- alpha-PbO2-type stannic oxide (space group No. 60): r2SCAN shear modulus (VRH average) 91.97 GPa, isotropic Young's modulus in the Voigt–Reuss–Hill (VRH) scheme 239.2 GPa, Poisson's ratio (Voigt–Reuss–Hill average) 0.301, longitudinal acoustic velocity (polycrystalline average) 6.790 km s⁻¹, v_t (polycrystal) 3.626 km s⁻¹ [measured: SnO2 (P42/mnm): shear modulus = 98 GPa (polycrystal, 293 K), Young's modulus = 262 GPa (single crystal, Voigt-Reuss-Hill average of ultrasonic elastic constants), Poisson's ratio = 0.29 (single crystal, Voigt-Reuss-Hill average of ultrasonic elastic constants); SnO2 (rutile, P42/mnm): longitudinal speed of sound = 7.062 km/s (298 K, Hill average from single-crystal constants, ultrasonic pulse), transverse speed of sound = 3.84 km/s]